Computed values

According to DFT-r2SCAN, the point defect Se_O (3-fold site) in M-YNbO₄ (1-in-16 replacement) has a calculated widest band gap in the vicinity of the Fermi level of 2.552 eV and a calculated ε(lowest unoccupied) − ε(highest occupied) of 2.552 eV. As measured, undoped YNbO4 (C2/c) has a band gap of 4.1 eV (powder, absorption edge and luminescence excitation). According to DFT-PBEsol, the point defect Zn_Al (site 1 of 5) in Ti₃Ru₈Al₅ (I4mm) (1-in-10 replacement) has an average DOS within approximately ±0.4 eV of the Fermi level of 0.714 states/eV per atom. At the DFT-PBEsol level, ZrCu₃ (0001) (P6₃/mmc) (film 4.2 angstroms in thickness) (remark: doubtful) shows an average DOS within approximately ±0.2 eV of the Fermi level of 0.974 states/eV per atom. At the DFT-PBEsol level, the neutral point defect V_P (site 2 of 2) in B₄P₂AsSb (R3m) (calculated in a cell of 72 atoms) (remark: doubtful: the moment doesn't fit the electron count, so bands are partly filled on this k-mesh) shows a M_tot per cell of 0.760 μ_B and a maximum atom-resolved spin moment of 0.083 μ_B. According to HSE12, SrO₃ (100) (Aea2) (film 11.7 angstroms in thickness) has a calculated bandgap energy of 4.80 eV. According to DFT-r2SCAN, Mg₂RhSi (101̄0) (P6₃/mmc) (film 7.2 angstroms in thickness) has a mean NN distance of 2.529 Å, a height difference between the highest and lowest nuclei in the film of 5.838 Å and a shortest interatomic distance d_min of 2.309 Å. At the PBEsol+DMFT level, Fe4P2O11 (P-1) (remark: not the ground state) shows a largest persistent d-electron local moment in the paramagnet of 4.742 μ_B and a highest instantaneous on-site magnetic moment of the d electrons of 4.765 μ_B. At the r2SCAN+SOC level, the neutral point defect Zr_Sc (site 2 of 3) in Sc₅ZrP₆ (C2/m) (calculated in a cell of 36 atoms) shows an average DOS within approximately ±0.4 eV of the Fermi level of 0.222 states/eV per atom. At the DFT-r2SCAN level, the neutral point defect Au_Ir in ScIrAu₂ (P4/mmm) (32-atom host supercell, chemical potentials taken from the elemental phases) shows a formation energy of 0.45 eV. According to DFT-PBEsol, CoPtCu (I4mm) has a calculated bandgap energy of 0.00 eV. According to MACE-MPA-0 (machine-learned potential), PbZnSeTe (P2/m) has an atomic volume of 26.9 Å3/atom. According to DFT-HSE06, Ba₈Sb₅Te (I4̄) has an average DOS within approximately ±0.4 eV of the Fermi level of 0.651 states/eV per atom. According to DFT-r2SCAN, Sc₂NiAl₄Si₂ (101) (I4/mmm) (film 7.8 angstroms in thickness) has a vacuum work function of 4.24 eV. According to DFT (LDA), LaNi₄Si₂ (101) (I4/mcm) (film 12.8 angstroms in thickness) has an average DOS within approximately ±0.2 eV of the Fermi level of 0.656 states/eV per atom. At the r2SCAN+SOC level, Mg₅La₂Y (I4/mmm) shows a calculated bandgap energy of 0.00 eV. At the MS-PBEl level, LaY₅Sb₄As₂ (P1) (remark: doubtful: it includes the strain energy of another functional's geometry) shows a formation energy per atom of -1.34 eV atom⁻¹.